- Ge5Si in P3m1, at 1 GPa: PBE0 theoretical minimum direct band gap 1.815 eV
- ordered Ge₀.₄Si₀.₆ in #12, ε_biax = +2% in the (001) plane, all other strains zero: TASK theoretical minimum direct band gap 1.402 eV
- ordered Sc₀.₅Ga₀.₅N in #166: PW91 theoretical minimum direct band gap 2.644 eV
- ordered W₀.₅Mo₀.₅O₃ in #99, -0.75% equibiaxial strain in (001): rSCAN theoretical minimum direct band gap 0.333 eV
- ordered InSe₀.₅S₀.₅ in #31: LAK theoretical minimum direct band gap 2.123 eV
- Al₅InWO₁₂ in #1, ε_biax = +1% in the (001) plane, all other strains zero: DFT (PBE) theoretical minimum direct band gap 3.009 eV
- ordered Sc₀.₇₅In₀.₂₅N in #12: HSE06 hybrid DFT theoretical minimum direct band gap 2.448 eV
- hexagonal GaS, ε_biax = +1.6% in the (0001) plane, all other strains zero: HSE06@PBE theoretical minimum direct band gap 2.166 eV [observed: unstrained GaS (P63/mmc): smallest direct gap = 2.92 eV (modulated reflectance at room temperature)]
- Ga₇P₆As in #44: DFT (PBE) theoretical minimum direct band gap 1.276 eV
- NaLaTi₂O₆ in #38, in the unit cell of NaLaHf₂O₆: r2SCAN meta-GGA theoretical minimum direct band gap 3.239 eV
- SnGeS₃Se in #46: r2SCAN+D3(BJ) theoretical minimum direct band gap 0.482 eV
- ordered In₀.₅Ga₀.₅S in #187, in the unit cell of InGaSe₂: GW (G0W0 from PBE) theoretical minimum direct band gap 1.363 eV
- In₂GaAlN₄ in #8, +1.5% [100] uniaxial strain, lateral dimensions fixed: HSE06@PBE theoretical minimum direct band gap 1.483 eV
- Al₂B₄N₅P in #38: HSE06@PBE theoretical minimum direct band gap 1.742 eV
- ordered Sc₀.₅In₀.₅N in #123, +0.5% axial strain in the [001] direction: GW (G0W0 from PBE) theoretical minimum direct band gap 1.745 eV
- MgCdZn2O4 in P3m1, +1.5% biaxial strain in the (0001) plane: HSE06@PBE theoretical minimum direct band gap 1.921 eV
- CsYCdSe₃ in #63, +3.6% shear, axes [010] and [001]: HSE06@PBE theoretical minimum direct band gap 3.074 eV [observed: CsYCdSe3 (Cmcm): optical gap = 2.54 eV (for light along the 11.1 Å axis, at an unstated temperature, by optical absorption, on a single crystal)]
- AlPO₄ in #152, in the unit cell of FePO₄: DFT-LDA theoretical minimum direct band gap 5.096 eV
- Sr₂TiN₂F₂ in #139, under an applied pressure of 10 GPa: DFT (PBE) theoretical minimum direct band gap 0.437 eV
- ordered Hf₀.₅Zr₀.₅O₂ in #50: HSE06@PBE theoretical minimum direct band gap 6.318 eV
- InGaPAs in #160, -2.4% equibiaxial strain in (0001): DFT (PBEsol) (remark: doubtful: the gap is so narrow that the bands may be crossed or inverted) theoretical minimum direct band gap 0.025 eV
- Sr₃AlN₃ in #176: DFT (PBEsol) theoretical minimum direct band gap 0.519 eV
- HfSi2C3 in P63mc, on the lattice of TiSi2C3: HSE03 theoretical minimum direct band gap 1.478 eV
- ordered Si₀.₅Ge₀.₅O₂ in #1: PBE0@PBE theoretical minimum direct band gap 7.180 eV
- rock-salt LiCl: HSE06@PBE theoretical minimum direct band gap 7.881 eV [observed: band gap = 9.4 eV]
- GaAlN2 in P3m1: HSE06@PBE theoretical minimum direct band gap 4.287 eV
- Al₃B₅N₈ in #25: HSE06 hybrid DFT theoretical minimum direct band gap 4.868 eV
- α-CsCl in #221, ε_biax = +1.5% in the (110) plane, all other strains zero: DFT (PBE) theoretical minimum direct band gap 4.864 eV [observed: unstrained CsCl (Pm-3m): band gap = 8.2 eV]
- rutile MgF₂, -1% equibiaxial strain in (001): DFT (PBEsol) theoretical minimum direct band gap 6.802 eV [observed: unstrained MgF2 (P42/mnm): band gap = 12.4 eV (reflectance)]
- MgO in #136: PBE+D4 theoretical minimum direct band gap 3.045 eV [observed: MgO (Fm-3m): band gap = 7.83 eV]
- W4SeS7 in Cm, -2.4% biaxial strain in the (100) plane: DFT (PBE) theoretical minimum direct band gap 1.312 eV
- ordered In₁.₅Ga₀.₅O₃ in #146, +4.5% shear, axes [11-20] and [0001]: GLLB-SC theoretical minimum direct band gap 2.965 eV